At the PBEsol level, Ni4GeSi3 (R3) shows a volume of 11.6 Å³ per atom.
According to MACE-MPA-0 (machine-learned potential), KHg (P-1) (ε<sub>biax</sub> = -1.5% in the (001) plane) has a volume of 39.1 Å³ per atom. Measurements on unstrained KHg (P-1) find a volume of 36.73 Å³/atom (diffraction).
At the GFN1-xTB (tight binding) level, Si-I shows a volume of 22.0 Å³ per atom. Experimentally, Si (Fd-3m) has a volume of 20.02 Å³/atom (298 K, diffraction).
According to SevenNet-l3i5 (machine-learned potential), NbMnP (Pnma) has a volume of 13.3 Å³ per atom.
According to LDA, NbTeF2 (P4/mmm) has a volume of 21.1 Å³ per atom.
At the PBE level, SnSiGe2 (R3m) (+0.8% biaxial strain in the (0001) plane) shows a volume of 26.1 Å³ per atom.
According to PBEsol, rock-salt TaC has a volume of 10.9 Å³ per atom. Measurements on it find a volume of 11.04 Å³/atom (diffraction).
At the rev-vdW-DF2 level, GaB<sub>7</sub>N<sub>4</sub>Sb<sub>4</sub> (Pmm2) shows a volume of 16.8 Å³ per atom.
According to PBEsol+D3, ordered Mg<sub>0.5</sub>Zn<sub>0.5</sub>Br<sub>2</sub> (P2/m) has a volume of 24.7 Å³ per atom.
According to PBE, alpha-Ti (P63/mmc) (+1.6% biaxial strain in the (0001) plane) has a volume of 17.8 Å³ per atom. When unstrained Ti (P63/mmc) is measured, the volume is 17.66 Å³/atom (diffraction).
At the r2SCAN level, ordered SnSe<sub>0.4</sub>Te<sub>0.6</sub> (R-3m) (-2.4% [0001] uniaxial strain) shows a volume of 29.9 Å³ per atom.
According to r2SCAN+rVV10, PbSnAs<sub>2</sub> (R3m) has a volume of 33.5 Å³ per atom.
At the MACE-MPA-0 (machine-learned potential) level, AsP<sub>4</sub>TaO<sub>10</sub> (Pc) shows a volume of 15.1 Å³ per atom.
According to LDA, Ga<sub>4</sub>Al<sub>2</sub>P<sub>3</sub>As<sub>3</sub> (P-4m2) has a volume of 21.0 Å³ per atom.
At the PBE level, SrFe2SnO6 (P4/mmm) (at 1.5 GPa) shows a volume of 11.4 Å³ per atom.
At the PET-OMat-S (machine-learned potential) level, Cu3Cl2Br (Immm) shows a volume of 17.6 Å³ per atom.
At the PBEsol level, Ni<sub>4</sub>Hg<sub>3</sub>Si<sub>3</sub> (Pm) shows a volume of 14.8 Å³ per atom.
According to LDA, ordered Cd<sub>0.25</sub>Zn<sub>0.75</sub>Se<sub>0.5</sub>Te<sub>0.5</sub> (Pm) (P = 1 GPa) has a volume of 25.2 Å³ per atom.
According to PBEsol, orthorhombic MgSiN<sub>2</sub> (Pna2<sub>1</sub>) has a volume of 10.7 Å³ per atom.
According to PET-OMat-S (machine-learned potential), cubic perovskite YPd<sub>3</sub>B has a volume of 16.1 Å³ per atom.
At the r2SCAN level, GeTiO3 (Pm-3m) shows a volume of 11.4 Å³ per atom.
At the SevenNet-l3i5 (machine-learned potential) level, ScTaO<sub>4</sub> (Cmc2<sub>1</sub>) (ε<sub>biax</sub> = +1% in the (001) plane) shows a volume of 13.3 Å³ per atom.
At the MACE-MPA-0 (machine-learned potential) level, AlTaS<sub>4</sub> (Cmmm) (+2% [100] uniaxial strain) shows a volume of 21.1 Å³ per atom.
According to MACE-MPA-0 (machine-learned potential), Sr<sub>3</sub>Hf<sub>2</sub>TiO<sub>9</sub> (P4/mmm) has a volume of 13.6 Å³ per atom.
At the r2SCAN+D3(BJ) level, demicheleite-(I) (BiSI) (Pnma) shows a volume of 31.1 Å³ per atom. When it is measured, the volume is 29.62 Å³/atom (diffraction).
At the PET-OMat-S (machine-learned potential) level, LiMnAs (P4/nmm) shows a volume of 15.7 Å³ per atom. As measured, it has a volume of 18.72 Å³/atom (diffraction).
At the PBE+U level, K<sub>2</sub>VGe<sub>3</sub>O<sub>9</sub> (P6<sub>3</sub>/m) shows a volume of 14.8 Å³ per atom.
At the PET-OMat-S (machine-learned potential) level, CaAgCoAs<sub>2</sub> (I-4m2) (remark: not the ground state) shows a volume of 19.0 Å³ per atom.
According to PBEsol, O2SSeSr2 (Cc) (biaxial ε∥ = +2%, (001) plane) has a volume of 21.4 Å³ per atom.
According to GFN1-xTB (tight binding), ordered Sn<sub>0.125</sub>Si<sub>0.375</sub>Ge<sub>0.5</sub> (P-43m) has a volume of 24.1 Å³ per atom.
At the SevenNet-l3i5 (machine-learned potential) level, CrPbO4 (Cmmm) (+1% biaxial strain in the (001) plane) shows a volume of 12.4 Å³ per atom. In experiments on unstrained CrPbO4 (P21/c), the volume is 14.62 Å³/atom (diffraction).
At the PET-OMat-S (machine-learned potential) level, hcp Co (P63/mmc) (at 10 GPa) shows a volume of 9.8 Å³ per atom. Experiment gives Co (P63/mmc) at ambient pressure a volume of 11.07 Å³/atom (diffraction).